* Cd4SSeTe2 in P3m1, No. 156: GW (G₀W₀@PBE) calculated minimum direct band gap 0.710 eV
* Ga4SeS3, 2D form: DFT (r2SCAN) effective mass of electrons 0.23 m_0
* PbCdSeTe in R3m, No. 160, at 2 GPa: hybrid DFT (HSE06) calculated band gap 0.39 eV
* Sc3InAlN5 in R3m, No. 160: DFT (LDA) (remark: doubtful: it includes the strain energy of another functional's geometry) E_form -1.63 eV atom⁻¹
* tetragonal LaOCl in P4/nmm, +4.5% biaxial strain in the (100) plane: DFT (PBE) static k value 23.1; vs experiment: LaOCl (P4/nmm): static permittivity = 10.8 (nanostructure, along c)
* In2GaPAs2 in I-4m2, No. 119: DFT (LDA) (remark: without LO-TO splitting) highest Γ-point phonon frequency 320 cm^-1
* GaBAs2 in R3m, No. 160: DFT (r2SCAN) atomic volume 18.1 Å³ per atom
* Sc2Ti2O7 in Fd-3m, No. 227: MACE-MPA-0 (machine-learned potential) (remark: without LO-TO splitting) highest Γ-point phonon frequency 795 cm^-1
* RbAgVF6 in Imma, No. 74: PBE+U atomic volume 17.1 Å³ per atom
* SiC in P3m1, No. 156: GFN1-xTB (tight binding) density of states N(E) averaged over approximately EF ± 0.2 eV 0.198 states/eV per atom
* V4GaS8 in F-43m, +1.2% uniaxial strain along [001]: CHGNet 0.3.0 (machine-learned potential) elastic strain energy 0.295 meV/atom, uniaxial tensile stress (negative in compression) 0.406 GPa
* α-NaAlO2, +1% uniaxial strain along [1-100]: DFT (r2SCAN) static k value 8.1
* NbReS2Se2 in P-6m2, No. 187: optB88-vdW atomic volume 20.7 Å³ per atom
* InScN2 in P3m1, No. 156: DFT (PBE) effective mass of electrons 0.20 m_0
* HfSnS4, 2D form: rSCAN conduction band minimum below the vacuum level 6.35 eV
* CuInSe2 in P-4m2, No. 115, at 0.5 GPa: vdW-DF2 (remark: without LO-TO splitting) highest Γ-point phonon frequency 182 cm^-1; vs experiment: CuInSe2 (I-42d) at ambient pressure: highest zone-centre phonon = 212 cm⁻¹ (unpolarised far-infrared reflectivity)
* WTaSe2Te2 in P-6m2, +1.6% uniaxial strain along [1-100]: DFT (r2SCAN) density of states N(E) averaged over approximately EF ± 0.2 eV 0.505 states/eV per atom
* NaSi in I41/acd, No. 142: DFT (PBE) calculated minimum direct band gap 0.905 eV
* TiCo2Pd in P4mm, No. 99: DFT (PBE) total magnetic moment per atom 0.88 μ_B/atom
* GeSc2Se2Te2 in I-4m2, No. 119, +2.25% uniaxial strain along [100]: DFT (r2SCAN) atomic volume 27.1 Å³ per atom
* LaPd2Si2 in I4/mmm, No. 139: PW91 calculated band gap 0.00 eV; vs experiment: band gap = 0 eV (a metal, no gap)
* wurtzite GaP: SCAN θD from elastic constants 444.8 K; vs experiment: GaP (F-43m): Debye temperature = 444 K (from elastic constants)
* antifluorite Mg2Ge in Fm-3m: MACE-MPA-0 (machine-learned potential) atomic volume 21.7 Å³ per atom
* delta-GaSe in P63mc, No. 186, -0.5% uniaxial strain along [11-20]: r2SCAN+D3(BJ) a 3.753 Å, unit cell dimension c 32.10 Å, crystallographic density Dx 5.059 g/cc, average nearest-neighbour interatomic distance 2.442 Å, shortest Se–neighbor distance in the first coordination shell 2.453 Å, maximum first-shell Se–neighbour separation r_max 2.457 Å; vs experiment: unstrained GaSe (4-layer polytype, P63mc): a = 3.755, c = 31.99 Å (crystal structure determination); unstrained GaSe (hexagonal, P63/mmc): density = 5.03 g/cm³
* anatase (TiO2), +3% biaxial strain in the (100) plane: GW (G₀W₀@PBEsol) calculated band gap 3.76 eV; vs experiment: unstrained TiO2 (anatase, I41/amd): band gap = 3.2 eV
* Ba2SrTi3O9 in Cmmm, No. 65, -0.8% uniaxial strain along [100]: DFT (r2SCAN) (remark: doubtful) mh* (harmonic average over directions) 1.178 m_0
* CoNi2Al2 in I4/mmm, No. 139: MACE-MPA-0 (machine-learned potential) isotropic shear modulus μ (Hill approximation) 75.85 GPa, Hill-averaged Young's modulus 197.3 GPa, elastic stiffness coefficient c11 218.3 GPa, elastic stiffness coefficient c12 146.1 GPa, elastic stiffness coefficient c13 135.9 GPa, elastic stiffness coefficient c33 212.8 GPa
* NaMgP in P63mc, No. 186: PET-OMAD-S+D3(BJ) (machine-learned potential) atomic volume 23.2 Å³ per atom
* AuGaNI in R3m: rev-vdW-DF2 density of states N(E) averaged over approximately EF ± 0.2 eV 0.338 states/eV per atom, average Fermi velocity 6.076 10⁵ m/s
* InAl3O6 in Cm, +1.6% biaxial strain in the (001) plane: HSE06@PBE calculated minimum direct band gap 4.918 eV
* ZrTi2CoSi4 in Pm, No. 6: revPBE atomic volume 15.6 Å³ per atom
* WMoTe4, 2D form: DFT (PBE) density of states N(E) averaged over approximately EF ± 0.2 eV 0.194 states/eV per atom